First-principles data

[GGA-PBEsol] Rb2ZnSnTe4 (I-42m), uniaxially strained by -1% along [001]: calculated minimum direct energy gap = 0.974 eV
[HSE06+D3(BJ)] diphosphorus trisulfide (Pnma): calculated minimum direct energy gap = 1.559 eV, 50th-percentile optical transition energy = 4.057 eV
[SCAN0] C16H12N8Se2 (P-1), under 4.5 GPa: calculated minimum direct energy gap = 3.527 eV
[HSE] In3GaP2As2 (Cmm2): calculated minimum direct energy gap = 0.997 eV
[GW (G0W0 from PBE)] MgZnSe2 (P3m1): calculated minimum direct energy gap = 2.882 eV
[LAK] CaIrO3-type magnesium metagermanate, biaxial ε∥ = +1%, (001) plane: calculated minimum direct energy gap = 3.469 eV [experiment: unstrained MgGeO3 (Pbca): optical gap 5.68 eV (polycrystal, 295 K, diffuse reflectance)]
[HSEsol] C4H2N2O4 (P2_1/c), under 6 GPa: calculated minimum direct energy gap = 3.509 eV
[HSE] In2AlP2As (Cm), on the lattice of In2GaP2As: calculated minimum direct energy gap = 1.685 eV
[HSE] MgHg4S4Se (Imm2): calculated minimum direct energy gap = 0.792 eV
[HSE] Mg2SSe (I-42d): calculated minimum direct energy gap = 3.990 eV
[HSE] Pb2Cd2BeSe5 (Cm): calculated minimum direct energy gap = 2.101 eV
[HSE] CdO (Fm-3m), -0.8% biaxial strain in the (001) plane (remark: doubtful): calculated minimum direct energy gap = 2.184 eV [experiment: unstrained CdO (Fm-3m): smallest direct gap 2.35 eV (295 K)]